{"formula": "rhombohedral Bi2Se3", "sg": "R-3m", "xc": "MACE-MPA-0+D3(BJ) (machine-learned potential)", "remark": "without LO-TO splitting", "highest optical phonon frequency at Γ [1/cm]": 189, "measured": "highest zone-centre phonon = 173 cm⁻¹ (Raman)"}
{"formula": "fluorite-type cobalt disilicide", "sg": "Fm-3m", "xc": "GGA-PBEsol", "remark": "without LO-TO splitting", "highest optical phonon frequency at Γ [1/cm]": 345}